Formula  Space group  Theory  Formation energy [eV per atom]  measured
TaOs2B  Cmcm  GGA-PBE  -0.29  -
tetragonal Ba3MnAsF5  P4/nmm  r²SCAN+U  -3.40  -
cubic URu2Sn  Fm-3m  GGA-PBE  -0.22  -
orthorhombic LiLaSnP2  Pnma  r²SCAN  -0.94  -
cubic TaRe2Al  Fm-3m  r²SCAN  -0.29  -
NaCl-type BaSe  -  r²SCAN  -2.39  formation enthalpy = -89 kcal/mol (298.15 K)
LiGa(CO3)2  R-3  r²SCAN  -1.78  -
orthorhombic CsAcCdTe3  Cmcm  r²SCAN  -1.40  -
trigonal Mg2CdP2  P3m1  r²SCAN+rVV10  -0.55  -
orthorhombic HfIBr2  Amm2  HSEsol  -1.34  -
tetragonal KCaBi  P4/nmm  r²SCAN+rVV10  -0.86  -
monoclinic Tc3O8Cl2  C2/m  r²SCAN+rVV10  -1.37  -
CaAuP  F-43m  r²SCAN  -0.70  -
tetragonal Au2CrO4  I4_1/amd  r²SCAN+U  -0.87  -
YSF  P63mc  r²SCAN  -3.32  -
orthorhombic La3Sn5  Cmcm  GGA-PBE  -0.73  -
ZnV2O4  Fd-3m  GGA-PBE  -2.05  -
monoclinic Cd3ZnTe2Se2  Pc  r²SCAN  -0.67  -
antiperovskite Mn3InN  Pm-3m  r²SCAN  -0.34  -
beta-Nb2N  P-31m  r²SCAN+rVV10  -1.10  formation enthalpy = -255.6 kJ/mol (298.15 K, combustion bomb calorimetry)
tetragonal LiPb2NbO5  I4mm  vdW-DF-cx  -1.95  -
triclinic Li2CuRe3O12  P-1  r²SCAN  -1.78  -
monoclinic InSiI5  C2/c  r²SCAN+rVV10  -0.47  -
trigonal Co2AlSi2  P-3m1  r²SCAN  -0.47  -